DFT results

crystal, symmetry, case, functional, remark, highest zone-center phonon frequency [cm⁻¹], experiment
AlGa2O6Sc, No. 12, -, DFT-PBEsol, without LO-TO splitting, 719, -
NbP2Ta, No. 25, -, PET-OMat-S (machine-learned potential), without LO-TO splitting, 387, -
CsRbYInO4, P2/m, -, DFT (r2SCAN), without LO-TO splitting, 487, -
In6P5Sb, No. 21, -, PET-MAD-S 1.6 (machine-learned potential), without LO-TO splitting, 319, -
GeO4Sr2, No. 11, at 6 GPa, DFT (r2SCAN), without LO-TO splitting, 779, -
AlBi2Ga3P2, No. 160, -, DFT-PBEsol, without LO-TO splitting, 415, -
Cl4SeW, No. 2, -, HSE06+D3(BJ), without LO-TO splitting, 398, -
SnTe2, P63/mmc, on the lattice of TiTe2, DFT (LDA), without LO-TO splitting, 154, -
InGa5P6, R3, -, DFT-PBEsol, without LO-TO splitting, 379, -
L12 Cu3Pd, No. 221, -, EAM (force field), without LO-TO splitting, 252, -
AlBP2, R3m, at 8 GPa, PET-OMat-S+D3(BJ) (machine-learned potential), without LO-TO splitting, 757, -
rhombohedral BaBiO3, No. 148, +1.6% uniaxial strain along [0001], DFT (r2SCAN), without LO-TO splitting, 511, "unstrained BaBiO3 (monoclinic distorted perovskite, C2/m): highest zone-centre phonon 570 cm⁻¹ (Raman scattering)"
L10 AlMn, -, -0.8% biaxial strain in the (110) plane, HSE03, doubtful; without LO-TO splitting, 274, -
Na3BrF2, P-3m1, -, DFT (r2SCAN), without LO-TO splitting, 311, -
Ga2Y, No. 63, on the lattice of ScGa2, hybrid DFT (HSE06), without LO-TO splitting, 275, -
AlAs2In5P4, No. 156, -, PET-MAD-S 1.6 (machine-learned potential), without LO-TO splitting, 424, -